crystal	symmetry	system	observed	method	remark	result
TiTaNbCo9 intermetallic	P4mm, No. 99	ε_biax = +2.4% in the (001) plane	-	DFT-PBEsol	-	mean density of states in a window of roughly ±0.4 eV centred on EF 1.212 states/eV per atom; average in-plane normal stress (+ tensile, − compressive) 8.276 GPa
rutile vanadium(IV) oxide	P42/mnm, No. 136	moments aligned ferromagnetically	-	DFT-PBE	-	mean density of states in a window of roughly ±0.4 eV centred on EF 0.523 states/eV per atom; degree of spin polarisation around EF 78.76 %; maximum local spin moment 0.904 Bohr magnetons
sodium vanadium oxide NaVO2	C2/m, No. 12	ε_biax = +1% in the (001) plane	unstrained NaVO2 (C2/m): ordered moment = 0.98 μB (powder, for V)	DFT-PBEsol	-	mean density of states in a window of roughly ±0.4 eV centred on EF 0.573 states/eV per atom; maximum local spin moment 1.527 Bohr magnetons; strain energy 1.490 meV/atom; average in-plane normal stress (+ tensile, − compressive) 2.603 GPa
TaNb2CN2	C2/m, No. 12	-	-	DFT-PBE	-	mean density of states in a window of roughly ±0.4 eV centred on EF 0.430 states/eV per atom
LaIr3 intermetallic	R-3m, No. 166	P = 12 GPa	-	DFT (LDA)	-	mean density of states in a window of roughly ±0.4 eV centred on EF 0.863 states/eV per atom
HfNbVWO8	Pmmm, No. 47	-	-	DFT (r2SCAN)	-	mean density of states in a window of roughly ±0.4 eV centred on EF 0.365 states/eV per atom; degree of spin polarisation around EF 50.62 %; maximum local spin moment 1.373 Bohr magnetons
tantalum tungsten oxide Ta3WO8	Cmmm, No. 65	-	-	DFT-PBEsol	-	mean density of states in a window of roughly ±0.4 eV centred on EF 0.420 states/eV per atom
Mo4Cr4CN7	P3m1, No. 156	-	-	DFT-PBEsol	doubtful	mean density of states in a window of roughly ±0.4 eV centred on EF 0.582 states/eV per atom